Computed values

ordered RbSnCl2.5Br0.5 (space group Cmmm, no. 65) / PET-OMat-S (machine-learned potential) / formation energy per atom: -1.53 eV per atom
TiNiGe (titanium nickel germanide) (space group Pnma, no. 62) / DFT-PBEsol (remark: doubtful: it includes the strain energy of another functional's geometry) / formation energy per atom: -0.73 eV per atom
ordered In0.5Ga0.25Al0.25P (space group P3m1, no. 156) / PET-MAD-S 1.6+D3(BJ) (machine-learned potential) / formation energy per atom: -0.45 eV per atom
HfSnS2Se2 (space group P2/m, no. 10) / PBE+D3(BJ) / formation energy per atom: -0.91 eV per atom
VIrO4 (space group Cmmm) / DFT (LDA) / formation energy per atom: -1.95 eV per atom
tetragonal thallium indium ditelluride / MS2 / formation energy per atom: -0.34 eV per atom
Pb4Sn2S4TeSe (space group C2) / DFT-PBEsol / formation energy per atom: -0.46 eV per atom
SnSi2GeO8 (space group Pm) / DFT-PBE / formation energy per atom: -1.99 eV per atom
ZrSi2N4 (space group Pm) / PET-OMAD-S (machine-learned potential) / formation energy per atom: -1.15 eV per atom
Ga5PAs4 (space group R3m) / DFT-PBEsol / formation energy per atom: -0.33 eV per atom
FeCo8Se4S4 (space group I4/mmm, no. 139) / DFT-PBEsol / formation energy per atom: -0.44 eV per atom
ordered MoSeS0.5Te0.5, two-dimensional crystal / LAK (remark: doubtful: it includes the strain energy of another functional's geometry) / formation energy per atom: -0.59 eV per atom
Cd6ZnTe7 (cadmium zinc telluride) (space group Cm, no. 8) / DFT-r2SCAN / formation energy per atom: -0.56 eV per atom
potassium hexachlorotungstate(IV) (space group Fm-3m, no. 225) / MS2 (remark: doubtful: it includes the strain energy of another functional's geometry) / formation energy per atom: -1.40 eV per atom [lab value: formation enthalpy = -1380 kJ/mol (single crystal, 298 K)]
NiSb2 (space group Pnnm) / MACE-MPA-0 (machine-learned potential) / formation energy per atom: -0.21 eV per atom [lab value: formation enthalpy = -74.1 kJ/mol, or -0.256 eV/atom (ε)]
SiSn (space group Cm) / AM05 (remark: doubtful: it includes the strain energy of another functional's geometry) / formation energy per atom: 0.13 eV per atom
B2 LiAg / PET-OMat-S (machine-learned potential) / formation energy per atom: -0.23 eV per atom
Janus SnSSe (space group P3m1) / DFT (LDA) (remark: doubtful: it includes the strain energy of another functional's geometry) / formation energy per atom: -0.41 eV per atom
ScBiO2S (space group Cmcm) / DFT-PBEsol / formation energy per atom: -1.98 eV per atom
WSeTe (space group Pm, no. 6) / PBE+D3(BJ) / formation energy per atom: -0.31 eV per atom
geikielite (MgTiO3) (space group R-3) / DFT (LDA) (remark: doubtful: it includes the strain energy of another functional's geometry) / formation energy per atom: -3.35 eV per atom [lab value: formation enthalpy = -1570 kJ/mol (298 K, Kubaschewski's thermochemical tables)]
Ta2NbC3 (space group C2/m) / PET-MAD-S 1.6 (machine-learned potential) / formation energy per atom: -0.72 eV per atom
Ca4InAuN2 (space group Amm2) / rev-vdW-DF2 (remark: doubtful: it includes the strain energy of another functional's geometry) / formation energy per atom: -0.85 eV per atom
rhombohedral zinc indium sulfide (space group R3m, no. 160) / rev-vdW-DF2 / formation energy per atom: -0.67 eV per atom
ordered InSe0.75S0.25 (space group Cm, no. 8), two-dimensional crystal, 1 layer / PET-OMAD-S+D3(BJ) (machine-learned potential) / formation energy per atom: -0.36 eV per atom
ordered HfSe1.5Te0.5 (space group Cm, no. 8) / PBE+D3(BJ) / formation energy per atom: -1.20 eV per atom
PdSn4 intermetallic (space group Ccce, no. 68) / LAK (remark: doubtful: it includes the strain energy of another functional's geometry) / formation energy per atom: 0.05 eV per atom [lab value: formation enthalpy = -135 kJ/mol]
TiW (space group Cmmm) / PET-OMAD-S (machine-learned potential) / formation energy per atom: -0.01 eV per atom
β-tin nitride (space group P63/m, no. 176) / PBE+D3 (remark: doubtful: it includes the strain energy of another functional's geometry) / formation energy per atom: 0.28 eV per atom
Pt2Ga3 intermetallic (space group P-3m1, no. 164) / DFT-r2SCAN / formation energy per atom: -0.64 eV per atom
ordered K2Sn0.75Si0.25O3 (space group Pm, no. 6) / DFT-PBEsol / formation energy per atom: -1.82 eV per atom
Mn3Cu2AuSn2 intermetallic (space group Pm, no. 6) / MACE-MPA-0 (machine-learned potential) / formation energy per atom: 0.06 eV per atom